At the r2SCAN meta-GGA level, RuIn3 in P42/mnm (-1.5% uniaxial strain along [001]) shows an a-axis lattice constant of 7.063 angstrom, a unit-cell parameter c of 7.197 angstrom, a density of 8.243 g/cm3, a nearest-neighbor distance averaged over all atoms of 2.673 angstrom, a minimum first-shell distance around In of 2.668 angstrom and a maximum first-shell bond length around indium of 2.777 angstrom. In experiments on unstrained RuIn3 (P42/mnm), a = 6.995, c = 7.236 Å (powder X-ray diffraction).
According to DFT (PBEsol), Hf3 O10 Zr2 in R-3m, #166 ((10-10) in-plane biaxial strain of +1.5%) has an a-axis lattice constant of 3.535 angstrom, a unit-cell parameter c of 44.29 angstrom, a density of 8.990 g/cm3, a nearest-neighbor distance averaged over all atoms of 2.161 angstrom, a minimum first-shell distance around O of 2.155 angstrom and a maximum first-shell bond length around oxygen of 2.230 angstrom.
According to DFT (PBE), Ta1 Te8 V1 in P422, #89 ((110) in-plane biaxial strain of +2.4%) has an a-axis lattice constant of 6.621 angstrom, a unit-cell parameter c of 7.072 angstrom, a density of 6.714 g/cm3, a nearest-neighbor distance averaged over all atoms of 2.863 angstrom, a minimum first-shell distance around Te of 2.858 angstrom and a maximum first-shell bond length around tellurium of 3.240 angstrom.
At the DFT (PBE) level, Al3 In1 O6 in Cm, #8 ((001) in-plane biaxial strain of +1%) shows an a-axis lattice constant of 12.53 angstrom, a b-axis lattice constant of 3.100 angstrom, a unit-cell parameter c of 5.833 angstrom, a density of 4.386 g/cm3, a nearest-neighbor distance averaged over all atoms of 1.837 angstrom and a minimum first-shell distance around O of 1.756 angstrom.
At the DFT (PBE) level, Al2 Ba1 O6 Ti1 in R32, #155 (pressurized to 4 GPa) shows an a-axis lattice constant of 5.289 angstrom, a unit-cell parameter c of 13.32 angstrom, a density of 5.174 g/cm3, a nearest-neighbor distance averaged over all atoms of 1.929 angstrom and an average Ti-site bond length (3 nearest neighbors) of 1.910 angstrom.
According to DFT (PBEsol), a sheet of Ge1 S1 Se1 Sn1 (+2% uniaxial strain along the shortest lattice vector) has an a-axis lattice constant of 4.036 angstrom, a b-axis lattice constant of 4.107 angstrom, a nearest-neighbor distance averaged over all atoms of 2.537 angstrom, a thickness excluding van der Waals radii of 8.108 angstrom, a minimum first-shell distance around Ge of 2.386 angstrom and a maximum first-shell bond length around germanium of 2.667 angstrom.
According to DFT (PBEsol), IrNi7Si8 in Cm (+3% biaxial strain in the (001) plane) has an a-axis lattice constant of 10.67 angstrom, a b-axis lattice constant of 6.853 angstrom, a unit-cell parameter c of 5.473 angstrom, a density of 6.871 g/cm3, a nearest-neighbor distance averaged over all atoms of 2.302 angstrom and a minimum first-shell distance around Ir of 2.362 angstrom.
At the DFT (PBEsol) level, Hf1 Si4 Ti1 in Amm2, #38 shows an a-axis lattice constant of 3.599 angstrom, a b-axis lattice constant of 3.583 angstrom, a unit-cell parameter c of 13.88 angstrom, a density of 6.283 g/cm3, a nearest-neighbor distance averaged over all atoms of 2.521 angstrom and a minimum first-shell distance around Si of 2.401 angstrom.
At the PBE+U level, Cr1 K1 O8 Sn3 in Cm, #8 shows an a-axis lattice constant of 14.79 angstrom, a b-axis lattice constant of 3.207 angstrom, a unit-cell parameter c of 10.50 angstrom and a conventional unit cell angle β of 134.3 °.
According to r2SCAN meta-GGA, Mo1 N2 W1 in Pmm2, #25 (uniaxially strained by +1.5% along [010]) has an a-axis lattice constant of 2.849 angstrom, a b-axis lattice constant of 2.916 angstrom, a unit-cell parameter c of 4.942 angstrom, a density of 12.45 g/cm3, a nearest-neighbor distance averaged over all atoms of 2.179 angstrom and a minimum first-shell distance around W of 2.159 angstrom.
According to DFT (PBE), Ga5 Mn3 V3 in P6_3/mmc, #194 has an a-axis lattice constant of 8.433 angstrom and a unit-cell parameter c of 5.136 angstrom.
According to r2SCAN meta-GGA, La2 Ni1 O4 in Fmmm, #69 has an a-axis lattice constant of 5.476 angstrom, a b-axis lattice constant of 5.478 angstrom, a unit-cell parameter c of 12.49 angstrom, a density of 7.099 g/cm3 and a nearest-neighbor distance averaged over all atoms of 2.129 angstrom. When it is measured, the density is 7.02 g/cm³ (powder, 298 K, from literature cell parameters, X-ray density).
According to DFT (PBEsol), Al1 Ga1 O6 Sc2 in P-6m2, #187 has an a-axis lattice constant of 3.251 angstrom, a unit-cell parameter c of 11.59 angstrom, a density of 4.426 g/cm3 and a nearest-neighbor distance averaged over all atoms of 1.935 angstrom.
At the PBE+U level, Bi4 Cr3 O12 Sr1 in Im-3, #204 shows an a-axis lattice constant of 8.318 angstrom.
At the PBE+U level, Ag1 F6 Fe1 In1 in P321, #150 shows an a-axis lattice constant of 9.619 angstrom and a unit-cell parameter c of 5.033 angstrom.
According to DFT (PBEsol), O1 P1 Zr2 in R-3m, #166 (pressurized to 7.5 GPa) has an a-axis lattice constant of 3.415 angstrom, a unit-cell parameter c of 16.89 angstrom, a density of 6.700 g/cm3, a nearest-neighbor distance averaged over all atoms of 2.368 angstrom and an average P-site bond length (6 nearest neighbors) of 2.549 angstrom.
At the DFT (PBEsol) level, Al1 C1 Ga1 O1 in R3m, #160 (pressurized to 20 GPa) shows an a-axis lattice constant of 3.167 angstrom, a unit-cell parameter c of 14.59 angstrom, a density of 4.903 g/cm3 and a nearest-neighbor distance averaged over all atoms of 1.875 angstrom.
At the r2SCAN meta-GGA level, Au1 Co1 Sn2 in P3m1, #156 ((0001) in-plane biaxial strain of +1.5%) shows an a-axis lattice constant of 4.170 angstrom, a unit-cell parameter c of 15.74 angstrom, a density of 10.37 g/cm3, a nearest-neighbor distance averaged over all atoms of 2.596 angstrom, a minimum first-shell distance around Co of 2.365 angstrom and a maximum first-shell bond length around cobalt of 2.691 angstrom.
At the DFT (PBEsol) level, ilmenite-type lithium metaarsenate ((0001) in-plane biaxial strain of +1.6%) shows an a-axis lattice constant of 4.924 angstrom, a unit-cell parameter c of 14.16 angstrom, a density of 4.351 g/cm3, a nearest-neighbor distance averaged over all atoms of 1.887 angstrom, a minimum first-shell distance around As of 1.854 angstrom and a maximum first-shell bond length around arsenic of 1.882 angstrom. As measured, unstrained LiAsO3 (C2/c) has a density of 3.66 g/cm³ (single crystal, pycnometry). As measured, unstrained LiAsO3 (trigonal, R-3) has a = 4.808, c = 14.21 Å.
According to r2SCAN meta-GGA, C2 N4 Nb3 W3 in Cm, #8 ((001) in-plane biaxial strain of +0.75%) has an a-axis lattice constant of 12.38 angstrom, a b-axis lattice constant of 2.959 angstrom, a unit-cell parameter c of 7.533 angstrom, a density of 11.92 g/cm3, a nearest-neighbor distance averaged over all atoms of 2.174 angstrom and a minimum first-shell distance around N of 2.165 angstrom.
At the PBE+D3(BJ) level, Mo1 Se1 Te1 in Pm, #6 shows an a-axis lattice constant of 6.089 angstrom, a b-axis lattice constant of 3.363 angstrom, a unit-cell parameter c of 12.85 angstrom, a density of 7.645 g/cm3, a nearest-neighbor distance averaged over all atoms of 2.618 angstrom and a conventional unit cell angle β of 92.58 °.
According to DFT-LDA, CrTi2HfN4 in P2/m (-0.8% biaxial strain in the (001) plane) has an a-axis lattice constant of 5.069 angstrom, a b-axis lattice constant of 2.993 angstrom, a unit-cell parameter c of 5.211 angstrom, a density of 8.519 g/cm3, a nearest-neighbor distance averaged over all atoms of 2.081 angstrom and a minimum first-shell distance around Cr of 2.093 angstrom.
According to DFT (PBE), CdSnF6 in R-3 (+1.5% biaxial strain in the (0001) plane) (remark: doubtful) has an a-axis lattice constant of 5.728 angstrom. Experiment gives unstrained CdSnF6 (R-3) a = 5.37, c = 14.47 Å (diffraction).
According to DFT (PBE), H2CoSeO5 in C2/c has an a-axis lattice constant of 7.087 angstrom, a b-axis lattice constant of 8.171 angstrom, a unit-cell parameter c of 7.668 angstrom, a density of 3.638 g/cm3, a nearest-neighbor distance averaged over all atoms of 1.496 angstrom and a conventional unit cell angle β of 115.3 °.
According to r2SCAN meta-GGA, scrutinyite (lead(IV) oxide) has an a-axis lattice constant of 5.057 angstrom, a b-axis lattice constant of 5.956 angstrom, a unit-cell parameter c of 5.488 angstrom, a density of 9.612 g/cm3 and a nearest-neighbor distance averaged over all atoms of 2.140 angstrom. Measurements on it find a = 4.948, b = 5.951, c = 5.497 Å (diffraction, on the paper's own axes) and a density of 9.8 g/cm³ (α (columbite), X-ray).
At the DFT (PBE) level, N1 Pb1 Sb1 Zr1 in P3m1, #156 shows an a-axis lattice constant of 3.505 angstrom, a unit-cell parameter c of 9.137 angstrom, a density of 7.417 g/cm3 and a nearest-neighbor distance averaged over all atoms of 2.482 angstrom.
At the DFT-LDA level, Zr3O in R32 shows an a-axis lattice constant of 5.545 angstrom, a unit-cell parameter c of 30.66 angstrom, a density of 7.071 g/cm3, a nearest-neighbor distance averaged over all atoms of 2.228 angstrom, a minimum first-shell distance around Zr of 2.227 angstrom and a maximum first-shell bond length around zirconium of 2.235 angstrom.
According to DFT (PBEsol), α-cristobalite silicon dioxide in P4_12_12, #92 (uniaxially strained by -1% along [001]) has an a-axis lattice constant of 5.039 angstrom, a unit-cell parameter c of 6.967 angstrom, a density of 2.256 g/cm3, a nearest-neighbor distance averaged over all atoms of 1.620 angstrom, a minimum first-shell distance around O of 1.620 angstrom and a maximum first-shell bond length around oxygen of 1.620 angstrom. Experiment gives unstrained SiO2 (cristobalite, P41212) a density of 2.26 g/cm³ (X-ray density, phase in fly ash sintered at 1200 C, X-ray diffraction). Experiment gives unstrained SiO2 (α-cristobalite, P41212) a = 4.969, c = 6.925 Å.
According to r2SCAN meta-GGA, AgCu2Sn in Pm (+3.6% uniaxial strain along [001]) has an a-axis lattice constant of 4.790 angstrom, a b-axis lattice constant of 4.353 angstrom, a unit-cell parameter c of 6.124 angstrom, a density of 9.199 g/cm3, a nearest-neighbor distance averaged over all atoms of 2.668 angstrom and a minimum first-shell distance around Cu of 2.611 angstrom.
At the DFT (PBEsol) level, Pb2 Se1 Te1 in R-3m, #166 shows an a-axis lattice constant of 4.435 angstrom, a unit-cell parameter c of 21.71 angstrom, a density of 8.362 g/cm3 and a nearest-neighbor distance averaged over all atoms of 3.102 angstrom.
At the DFT (PBE) level, Ti4CN3 in P4/mmm (+1% uniaxial strain along [001]) shows an a-axis lattice constant of 3.012 angstrom, a unit-cell parameter c of 8.631 angstrom, a density of 5.205 g/cm3, a nearest-neighbor distance averaged over all atoms of 2.130 angstrom, a minimum first-shell distance around N of 2.130 angstrom and a maximum first-shell bond length around nitrogen of 2.182 angstrom.
According to r2SCAN meta-GGA, Mg1 S1 Se1 Zn1 in P3m1, #156 has an a-axis lattice constant of 3.998 angstrom, a unit-cell parameter c of 13.12 angstrom, a density of 3.671 g/cm3, a nearest-neighbor distance averaged over all atoms of 2.407 angstrom, a minimum first-shell distance around Zn of 2.333 angstrom and a maximum first-shell bond length around zinc of 2.457 angstrom.